AM05 run on Ba2SrBr6 (P-62m, No. 189) finished: atomic volume = 32.0 Å3/atom
r²SCAN+D3(BJ)-ATM run on Mg2Cu3P (R-3m, No. 166) finished: mean density of states in a window of roughly ±0.2 eV centred on EF = 0.240 states/eV per atom
r2SCAN meta-GGA run on PtCu3 (Cmmm, No. 65), on the lattice of PtPd3 finished: average nearest-neighbour interatomic distance = 2.762 Å, average of the 12 shortest interatomic distances from the Cu site = 2.767 Å
r²SCAN+rVV10 run on Sn2P2Te5 (P-3m1), on the lattice of Ge2P2Te5 finished: calculated bandgap energy = 0.00 eV
DFT (PBEsol) run on zinc-blende GaN (F-43m), at 3 GPa finished: atomic volume = 11.2 Å3/atom; vs lab value: GaN (P63mc) at ambient pressure: volume 11.52 Å³/atom (diffraction)
DFT (PBEsol) run on CsMg2Cl5 (C2, No. 5) finished: atomic volume = 31.8 Å3/atom
DFT-LDA run on HfAuIn (Cmcm, No. 63) (remark: doubtful: it includes the strain energy of another functional's geometry) finished: relative energy E_rel (reference: F-43m structure) = 120.6 meV atom⁻¹
PET-OMat-S (machine-learned potential) run on Pb4Cd2S3Se3 (C2/m, No. 12) finished: formation energy from the elements = -0.52 eV/atom
r2SCAN meta-GGA run on ZnInAlTe4 (I-4, No. 82) (remark: without LO-TO splitting) finished: highest Γ-point phonon frequency = 311 cm^-1
HSE06 hybrid DFT run on Cs3TaO2S2 (Imm2, No. 44), at 1 GPa finished: calculated bandgap energy = 4.26 eV
r2SCAN meta-GGA run on NbTiCN (P2/m, No. 10) finished: atomic volume = 10.4 Å3/atom
RPA@PBEsol run on Zr2RuHg (P4/mmm, No. 123) (remark: doubtful: it includes the strain energy of another functional's geometry) finished: formation energy from the elements = -0.43 eV/atom
DFT (PBEsol) run on MgHg2O3 (Pmm2, No. 25) finished: compression modulus = 94 GPa
LDA (VWN) run on NaCa3Zn2 (P4mm, No. 99), on the lattice of SrCa3Zn2 finished: mean density of states in a window of roughly ±0.2 eV centred on EF = 0.782 states/eV per atom
PET-OMat-S (machine-learned potential) run on Ag4CuSi (P4/mmm, No. 123) finished: atomic volume = 18.5 Å3/atom
MS-B86bl run on Ca3Fe2CuO6 (C2/m, No. 12) finished: mean density of states in a window of roughly ±0.4 eV centred on EF = 0.183 states/eV per atom, spin polarization P close to the Fermi level = -26.24 %, largest on-site spin moment = 3.235 Bohr magnetons
HSE06 hybrid DFT run on ScInAlN3 (P3m1, No. 156), at 2 GPa finished: calculated direct band gap = 3.506 eV
DFT-LDA run on CaPbTi2O6 (Pmm2) (remark: doubtful) finished: CBM effective mass = 0.88 m₀
PET-OMAD-S (machine-learned potential) run on RhAl (R-3m, No. 166) finished: atomic volume = 13.1 Å3/atom
DFT-LDA run on Mg2AgAlS4 (I-42m, No. 121) finished: average high-frequency dielectric constant = 4.994, n_avg (long-wavelength limit, mean over directions) = 2.235, ne − no = -0.071
AM05 run on ZrTiNi4Si4 (Cmmm) finished: atomic volume = 13.0 Å3/atom
r²SCAN+rVV10 run on TaNbCSe2 (P3m1, No. 156) finished: mean density of states in a window of roughly ±0.2 eV centred on EF = 0.197 states/eV per atom
rev-vdW-DF2 run on TaVWRu (P4mm, No. 99), -4.5% uniaxial strain along [110] finished: mean density of states in a window of roughly ±0.2 eV centred on EF = 0.508 states/eV per atom, average electron speed at the Fermi level = 3.358 10⁵ m/s, strain energy = 26.57 meV atom⁻¹, axial stress under uniaxial loading (tensile positive) = -12.21 GPa
DFT (PBEsol) run on WCo2Al3 (P4/mmm, No. 123) finished: atomic volume = 12.6 Å3/atom